{"compound": "Ca2MgH6", "space_group": "#164", "method": "PBEsol", "elastic Debye temperature θD [K]": 711.8}
{"compound": "Sn2Ge2SeSTe2", "space_group": "#6", "system": "1 + 1 superlattice", "method": "revTPSS", "V/N [Å^3/atom]": 26.4}
{"compound": "NbMoRu2Co2", "space_group": "#164", "system": "2 + 2 superlattice", "method": "r2SCAN", "ρ_calc [g/cm³]": 10.57, "average distance from each atom to its closest neighbor [angstrom]": 2.482, "cell length a [angstrom]": 4.185, "lattice parameter c [angstrom]": 10.54, "average distance between Mo and its 11 nearest neighbours [angstrom]": 2.624, "average distance between Nb and its 11 nearest neighbours [angstrom]": 2.655}
{"compound": "1T-TaS2", "space_group": "P-3m1", "method": "r2SCAN", "density of states N(E) averaged over approximately EF ± 0.4 eV [states/eV per atom]": 0.459}
{"compound": "LaRh2Si2N", "space_group": "I4/mmm", "method": "TM", "density of states N(E) averaged over approximately EF ± 0.4 eV [states/eV per atom]": 0.396}
{"compound": "LaNiSnN", "space_group": "#129", "method": "LDA", "remark": "doubtful: it includes the strain energy of another functional's geometry", "E_f [eV per atom]": -0.83}
{"compound": "MoP", "space_group": "#62", "method": "PBEsol", "V/N [Å^3/atom]": 14.2, "experiment": "MoP (P-6m2): volume 14.35 Å³/atom (diffraction)"}
{"compound": "Sc3TiNiPt", "space_group": "#51", "system": "2 + 2 superlattice", "method": "MACE-MPA-0 (machine-learned potential)", "E_f [eV per atom]": -0.53}